DFT results

r²SCAN predicts that europium (P6$_{3}$/mmc) has a volume of 42 Å³ per atom. As measured, Eu (Im-3m) has a volume of 47.13 Å³/atom (5 K, diffraction). GGA-PBEsol gives PdNb$_{2}$O$_{6}$ (C2/m) a volume of 12 Å³ per atom. rev-vdW-DF2 gives SiBi$_{4}$Te$_{7}$ (P$\bar{3}$m1) (under 2 GPa pressure) a volume of 31 Å³ per atom. r²SCAN gives germanium selenide (P6$_{3}$/mmc) (under biaxial strain of -1.2% in the (10$\bar{1}$0) plane) a volume of 22 Å³ per atom. Experimentally, unstrained GeSe (Pnma) has a volume of 22.91 Å³/atom (diffraction). vdW-DF3-opt2 gives Ag$_{2}$CdGeS$_{4}$ (I$\bar{4}$2m) a volume of 23 Å³ per atom. PET-OMat-S (machine-learned potential) predicts that Cs$_{3}$K$_{2}$AuP$_{2}$ (R$\bar{3}$m) has a volume of 36 Å³ per atom. r²SCAN predicts that RuAuF$_{6}$ (R$\bar{3}$m) has a volume of 13 Å³ per atom. EAM (force field) predicts that FeCo$_{8}$ (I4/mmm) (-1% [100] uniaxial strain) has a volume of 11 Å³ per atom. HSE predicts that CrAg3 (I4/mmm) has a volume of 18 Å³ per atom. MEAM (force field) gives 33R-silicon carbide (under 4 GPa pressure) a volume of 10 Å³ per atom. When SiC (P3m1) at ambient pressure is measured, the volume is 10.34 Å³/atom (diffraction). PET-OMat-S (machine-learned potential) gives Ba$_{2}$IrO$_{6}$ (Fm$\bar{3}$m) (under biaxial strain of +3% in the (110) plane) a volume of 16 Å³ per atom. PET-OMat-S (machine-learned potential) predicts that CsRbTeSe (P3m1) has a volume of 48 Å³ per atom. HSE gives antimony telluride (R$\bar{3}$c) (+1% [1$\bar{1}$00] uniaxial strain) a volume of 36 Å³ per atom. When unstrained Sb2Te3 (R-3m) is measured, the volume is 31.24 Å³/atom (diffraction). GGA-PBEsol predicts that InSnO3 (P-31m) (-0.8% biaxial strain in the (0001) plane) has a volume of 17 Å³ per atom. GGA-PBEsol predicts that Mn6S3SeTe2 (Cm) has a volume of 24 Å³ per atom. GGA-PBEsol predicts that MgAlInPbO6 (R3) has a volume of 11 Å³ per atom.